First-principles data

| crystal | space group | theory | volume [Å³ per atom] | experimental value |
|---|---|---|---|---|
| Sr8Hf7ZrN16 | C2/m | r2SCANh | 14.3 | - |
| orthorhombic Se4 Sr1 Y2 | Pnma | r²SCAN | 27.9 | - |
| monoclinic Ni1 Os1 Sb4 | C2/m | r2SCAN+rVV10 | 21.4 | - |
| Tm5IrSb2 | Pbam | r2SCAN+rVV10 | 25.4 | - |
| orthorhombic Ba1 Ge2 Rh3 | Imma | PBEsol | 17.8 | - |
| orthorhombic As1 Nb7 O32 Si8 | Fmm2 | r²SCAN | 10.7 | - |
| rhombohedral Se4 Sn3 Sr1 | R-3m | r2SCAN+rVV10 | 28.1 | - |
| orthorhombic B5 Ir2 Mo2 Pt1 | Amm2 | r²SCAN | 10.9 | - |
| rhombohedral Ni2 Sc1 Sn2 Zr1 | R3m | r2SCAN+rVV10 | 19.0 | - |
| cubic B1 Pd3 Yb1 | Pm-3m | r2SCAN+rVV10 | 15.4 | volume = 13.66 Å³/atom (diffraction) |
| tetragonal Mo1 Sc2 | P4/nmm | r²SCAN | 21.4 | - |
| tetragonal Co1 Mn2 O4 | I4_1/amd | r2SCAN+U | 10.9 | - |